## MgVSiO₄ in Cmcm, #63
DFT (r2SCAN) results
net spin moment: 0.00 μ_B/atom

## CuMn₂O₃ in C2/m, #12
r2SCAN+U results
heat of formation: -1.64 eV atom⁻¹

## FeRuPd2 in I4/mmm
DFT (r2SCAN) results
shear modulus: 80 GPa
Young's modulus of elasticity: 211 GPa

## RhSbTeO₆ in P2₁, #4
PET-MAD, harmonic, on a structure that the potential relaxed and DFT didn't results
frequency of the softest zone-centre optic mode with a machine-learning interatomic potential (negative when imaginary): 27 cm⁻¹
MLIP highest zone-center phonon frequency without the non-analytical correction: 754 cm⁻¹
lowest vibrational wavenumber among modes that double the unit cell (machine-learned force field, negative when imaginary): 10 cm⁻¹
largest imaginary phonon frequency from a machine-learning potential (given as negative, 0 if none): 0 cm⁻¹
upper limit of the phonon spectrum predicted by an ML potential: 761 cm⁻¹
MLIP-predicted mean phonon wavenumber: 374 cm⁻¹

## SrTeO₃ in P2₁/m, #11
the learned potential PET-MAD, at its own relaxed structure and not DFT's results
mean atomic volume of the MLFF-optimized structure: 16.58 Å³ per atom
MLIP formation energy (MLIP-relaxed structures): -2.059 eV atom⁻¹
formation energy with respect to competing phases, with relaxations and energies from the same ML interatomic potential: 27 meV per atom
expt.: SrTeO3 (C2): volume 17.89 Å³/atom (295 K, diffraction)

## AlTiTaN₄ in Pnma, #62
DFT (r2SCAN) results
volume per atom: 10.9 Å³ per atom

## In₂SiTe₅ in P222₁, #17
r2SCAN+rVV10 results
D_calc: 5.33 g/cm³
E_hull (compound itself excluded from the hull): 39 meV per atom
E_coh: 3.11 eV atom⁻¹

## Al₂(CN₂)₃ in R3̄c, #167
hybrid DFT (HSE06) results
HSE06 bulk modulus: 112 GPa
shear modulus (HSE06): 59 GPa
Young's modulus calculated with HSE06: 152 GPa

## SrZr2As3 in P-3m1
DFT (r2SCAN) results
D_calc: 5.89 g/cm³
E_coh: 4.99 eV atom⁻¹
electronic DOS g(EF): 0.333 per eV per atom

## YIn₃N₄ in P3m1, #156
DFT (r2SCAN) results
D_calc: 6.54 g/cm³
E_coh: 4.30 eV atom⁻¹

## SnSiF in P2/c, #13
r2SCAN+rVV10 results
heat of formation: -1.32 eV atom⁻¹

## GaSnTaS₅ in P3m1, #156
r2SCAN+rVV10 results
heat of formation: -0.78 eV atom⁻¹